Computed values

HSE06 run on TlAlO2 (R32) finished: calculated E_gap = 3.41 eV
HSE06 run on lanthanum cobaltite (LaCoO3) (P-1) finished: volume per atom = 11.3 Å³ per atom [measured: LaCoO3 (Pm-3m): volume = 11.15 Å³/atom (diffraction)]
r2SCAN run on Mn-Cu-Ga compound Mn11Cu2Ga7 (P4/mmm) finished: formation enthalpy = -0.17 eV/atom
HSE06 run on BaBiO2I (Cmcm) finished: calculated lowest direct bandgap = 4.27 eV
HSEsol run on Li3PSe4 (P-43m) finished: calculated lowest direct bandgap = 1.58 eV, D_calc = 3.39 g/cc, ΔE vs. competing phases = 81 meV per atom
r2SCAN run on Cr2CsOS2 (Pmma) finished: volume per atom = 19.8 Å³ per atom
r2SCAN+rVV10 run on thallium magnesium oxide Tl2MgO2 (R-3m) finished: total magnetic moment per atom = 0.00 μB/atom
HSE06 run on lutetium yttrium oxide Lu3YO6 (P2_1/m) finished: calculated lowest direct bandgap = 4.27 eV
r2SCAN run on B2Be3O6 (R3) finished: calculated lowest direct bandgap = 7.87 eV
HSE06 run on radium lanthanum bismuth oxide Ra2LaBiO6 (P4/mnc) finished: calculated E_gap = 3.61 eV
r2SCAN run on sodium scandium sulfide NaScS2 (R-3m) finished: volume per atom = 20.1 Å³ per atom
r2SCAN+rVV10 with independent particles and HSE06's gap, where absorption reaches 1 per μm run on rubidium lutetium fluoride RbLu2F7 (Pmmn), gap: HSE06, wavelength: 589, thickness: 500 finished: photon energy at which the absorption coefficient reaches 1 μm⁻¹ = 9.51 eV
DD-r2SCANH with spin-orbit coupling run on barium yttrium protactinium oxide Ba2YPaO6 (Fm-3m) finished: calculated E_gap = 6.28 eV
HSE06 run on MnSi2O5 (C2/c) finished: formation enthalpy = -2.60 eV/atom
r2SCAN run on Mn-Pd-Be compound MnPdBe2 (Fm-3m) finished: D_calc = 6.76 g/cc, ΔE vs. competing phases = 47 meV per atom, atomisation energy per atom = 4.09 eV/atom, total DOS at the Fermi energy = 0.28 per eV per atom
r2SCAN run on sodium chromium sulfide Na3CrS4 (I-43m) finished: volume per atom = 21.2 Å³ per atom